Simulation summary

| compound | space group | case | theory | remark | result | measured |
|---|---|---|---|---|---|---|
| In2AgSb | No. 123 | - | DFT (PBEsol) | - | calculated density 7.604 g/cc; average nearest-neighbor distance ⟨dNN⟩ 2.914 Å; lattice parameter along the a axis 4.121 Å; unit cell dimension c 5.905 Å; average of the 6 shortest interatomic distances from the In site 2.927 Å | - |
| C10H5FN2 | No. 2 | - | TASK | - | calculated minimum direct energy gap 2.806 eV | - |
| Pb2Sn2MgS5 | R3m | at 6 GPa | PET-OMAD-S (machine-learned potential) | - | mean atomic volume 21.3 Å³/atom | - |
| ordered In0.625Ga0.375Te | No. 6 | under biaxial strain of +0.5% in the (001) plane | DFT (PBEsol) | - | largest Te–ligand distance in the first coordination shell 3.443 Å; lattice strain Δd/d0 of the (001) planes -0.141 % | - |
| In3AlAs2Sb2 | P-4m2 | +1.2% uniaxial strain along [100] | MACE-MPA-0+D3(BJ) (machine-learned potential) | - | strain energy per atom 0.730 meV per atom; axial stress under uniaxial loading (tensile positive) 0.652 GPa | - |
| Nb10Pb7 | P-31m | -0.8% biaxial strain in the (0001) plane | DFT (PBEsol) | - | calculated band gap 0.00 eV | - |
| SnZr2C MAX phase | - | - | DFT (PBEsol) | - | elastic stiffness constant C33 253.9 GPa; elastic stiffness constant C44 97.90 GPa; Poisson's ratio (Voigt–Reuss–Hill average) 0.234; vL (polycrystal) 5.939 km/s; vt (polycrystal) 3.498 km/s; elastic Debye temperature θD 443.8 K | - |
| RhCaO6Br | No. 149 | under biaxial strain of -1.2% in the (0001) plane | BLYP | - | strain energy per atom 3.163 meV per atom; avg. in-plane stress (+ = tension) -2.976 GPa | - |
| C20H8S2 | P21/c | - | r²SCAN+D3(BJ) | without LO-TO splitting | highest phonon wavenumber at q = 0 (without LO–TO splitting) 3191 cm⁻¹ | - |
| Bi2ZnK2Rb2 | No. 166 | lattice fixed to that of Cs2K2ZnBi2 | PET-OMat-S (machine-learned potential) | - | Hill shear modulus 4.91 GPa; Hill Young's modulus EH 12.24 GPa; elastic stiffness constant C11 15.49 GPa; elastic stiffness constant C12 4.51 GPa; elastic stiffness constant C13 2.69 GPa; elastic stiffness constant C33 22.19 GPa | - |
| AlIn2Mn5 | No. 139 | - | PBEsol+DMFT | - | max. long-lived d moment (PM state) 2.560 μB; largest instantaneous d-electron local moment 2.999 μB | - |
| FeRbO6I | No. 149 | - | BLYP | doubtful: it includes the strain energy of another functional's geometry | enthalpy of formation -0.65 eV/atom | - |
| Ag3ZnCd6Sr | No. 38 | - | OFR2 | - | density of electronic states g(E) within roughly 0.4 eV on either side of the Fermi level 0.397 states/eV per atom | - |
| Na3SbO4 | No. 217 | - | SevenNet-l3i5+D3(BJ) (machine-learned potential) | without LO-TO splitting | highest phonon wavenumber at q = 0 (without LO–TO splitting) 688 cm⁻¹ | - |
| ordered Hf0.5Zr0.5V2 | No. 8 | - | DFT (r2SCAN) | - | average of the 16 shortest interatomic distances from the Hf site 3.061 Å | - |
| CaIrO3-type Al2O3 | Cmcm | at 6 GPa | hybrid DFT (HSE06) | - | calculated band gap 6.83 eV | Al2O3 (R-3c) at ambient pressure: band gap = 8.8 eV |
| Bi | No. 62 | at 6 GPa | DFT (PBEsol) | doubtful | density of electronic states g(E) within roughly 0.2 eV on either side of the Fermi level 0.488 states/eV per atom; ⟨vF⟩ 11.60 10⁵ m/s | - |
| C10HgMn2O10 | No. 2 | at 4.5 GPa | sX-LDA | - | calculated minimum direct energy gap 3.397 eV | - |
| C10H8Br2Cl2N2Pt | No. 2 | at 4 GPa | HSE06+D3(BJ) | - | calculated band gap 2.86 eV | - |
| beta′-RuTa | - | at 12 GPa | DFT (r2SCAN) | - | density of electronic states g(E) within roughly 0.2 eV on either side of the Fermi level 0.896 states/eV per atom; ⟨vF⟩ 5.332 10⁵ m/s | - |
| ScIrCoB2 | I-4m2 | - | DFT (PBEsol) | without LO-TO splitting | highest phonon wavenumber at q = 0 (without LO–TO splitting) 597 cm⁻¹ | - |
| V5Se2 | No. 139 | strained +1.5% in shear between [100] and [001] | r²SCAN+D3(BJ) | - | density of electronic states g(E) within roughly 0.2 eV on either side of the Fermi level 0.846 states/eV per atom; strain energy per atom -0.163 meV per atom; τ -0.051 GPa | - |
| Mg3Cd3SSe5 | P3m1 | - | DFT (r2SCAN) | - | enthalpy of formation -1.13 eV/atom | - |
| monoclinic ZrO2 | - | strained +3% in shear between [010] and [100] | DFT (PBEsol) | - | calculated minimum direct energy gap 3.623 eV | unstrained ZrO2 (monoclinic, P21/c): smallest direct gap = 5.3 eV (electron energy loss spectroscopy) |